First-principles data

We ran r²SCAN on Pa2O4F (space group R-3m, rhombohedral) and found that its highest magnetic moment on any atom is 0.38 Bohr magnetons, its net magnetization is 0.00 T, its absolute spin polarisation at the Fermi level is 0.00 % and its energy of the lowest non-ferromagnetic order relative to the ferromagnetic state is -16 meV per magnetic atom.
We ran r2SCAN+U+rVV10 on Mn2O2(TeO3) (space group P-1) and found that its highest magnetic moment on any atom is 3.29 Bohr magnetons, its net magnetization is 0.00 T and its energy of the lowest non-ferromagnetic order relative to the ferromagnetic state is -8 meV per magnetic atom.
We ran r²SCAN on CoMn2Ge (space group Imm2, orthorhombic) and found that its highest magnetic moment on any atom is 3.51 Bohr magnetons, its net magnetization is 0.00 T, its absolute spin polarisation at the Fermi level is 0.00 % and its energy of the lowest non-ferromagnetic order relative to the ferromagnetic state is -44 meV per magnetic atom. Measurements on CoMn2Ge (F-43m) find a saturation moment per atom of 0.7475 μB (polycrystal, 5 K, SQUID).
We ran r²SCAN on RhCo2 (space group I4/mmm, tetragonal) and found that its highest magnetic moment on any atom is 2.18 Bohr magnetons, its net magnetization is 1.61 T, its absolute spin polarisation at the Fermi level is 71 % and its energy of the lowest non-ferromagnetic order relative to the ferromagnetic state is 132 meV per magnetic atom.
We ran r²SCAN on AuAg24Ca7F48 (space group Cmm2, orthorhombic) (remark: the magnetic order is undecided) and found that its highest magnetic moment on any atom is 0.48 Bohr magnetons and its net magnetization is 0.06 T.
We ran r2SCAN+U+rVV10 on MnOHF (space group P-3m1, trigonal) (remark: the magnetic order is undecided) and found that its highest magnetic moment on any atom is 4.27 Bohr magnetons, its net magnetization is 0.00 T and its energy of the lowest non-ferromagnetic order relative to the ferromagnetic state is 0.0 meV per magnetic atom.
We ran r²SCAN on PtMn3 (space group P-4m2, tetragonal) and found that its highest magnetic moment on any atom is 3.86 Bohr magnetons, its net magnetization is 0.00 T, its absolute spin polarisation at the Fermi level is 0.00 % and its energy of the lowest non-ferromagnetic order relative to the ferromagnetic state is -234 meV per magnetic atom. Experimentally, PtMn3 (cubic, Pm-3m) has an ordered moment of 3 μB (for Mn, 77 K).
We ran r2SCAN+rVV10 on ZrBr2 (space group P-1, triclinic) and found that its highest magnetic moment on any atom is 0.22 Bohr magnetons, its net magnetization is 0.00 T and its energy of the lowest non-ferromagnetic order relative to the ferromagnetic state is -47 meV per magnetic atom.
When Nb3MnO6 (space group P6_322, hexagonal) is calculated with r²SCAN, the highest magnetic moment on any atom is 4.22 Bohr magnetons, the net magnetization is 0.45 T, the absolute spin polarisation at the Fermi level is 45 % and the energy of the lowest non-ferromagnetic order relative to the ferromagnetic state is 4 meV per magnetic atom.
When Cu2PdLa4Si3HCl (space group R3m, rhombohedral) is calculated with r²SCAN (remark: the magnetic order is undecided), the highest magnetic moment on any atom is 0.16 Bohr magnetons, the net magnetization is 0.04 T and the absolute spin polarisation at the Fermi level is 9 %.
We ran r²SCAN on Pt2CoMg (space group I4/mmm, tetragonal) and found that its highest magnetic moment on any atom is 2.16 Bohr magnetons, its net magnetization is 0.47 T, its absolute spin polarisation at the Fermi level is 34 % and its energy of the lowest non-ferromagnetic order relative to the ferromagnetic state is 8 meV per magnetic atom.
When Ga8Hg15Ag8EuS32 (space group P-4, tetragonal) is calculated with r²SCAN (remark: the magnetic order is undecided), the highest magnetic moment on any atom is 6.68 Bohr magnetons, the net magnetization is 0.05 T and the energy of the lowest non-ferromagnetic order relative to the ferromagnetic state is -1 meV per magnetic atom.
We ran r²SCAN on Zn4Pd30As (space group Amm2, orthorhombic) (remark: the magnetic order is undecided) and found that its highest magnetic moment on any atom is 0.12 Bohr magnetons, its net magnetization is 0.05 T, its absolute spin polarisation at the Fermi level is 14 % and its energy of the lowest non-ferromagnetic order relative to the ferromagnetic state is 0.0 meV per magnetic atom.
We ran r²SCAN on HfFeSi (space group Pnma) and found that its highest magnetic moment on any atom is 2.24 Bohr magnetons, its net magnetization is 0.52 T and its absolute spin polarisation at the Fermi level is 71 %.
We ran r2SCAN+U on CoLa2LiO6 (space group R-3, rhombohedral) and found that its highest magnetic moment on any atom is 1.66 Bohr magnetons, its net magnetization is 0.00 T and its energy of the lowest non-ferromagnetic order relative to the ferromagnetic state is -6 meV per magnetic atom.
When V7TiMnAg7O8F32 (space group P1, triclinic) is calculated with r²SCAN (remark: the magnetic order is undecided), the highest magnetic moment on any atom is 4.09 Bohr magnetons, the net magnetization is 0.08 T and the energy of the lowest non-ferromagnetic order relative to the ferromagnetic state is 0.0 meV per magnetic atom.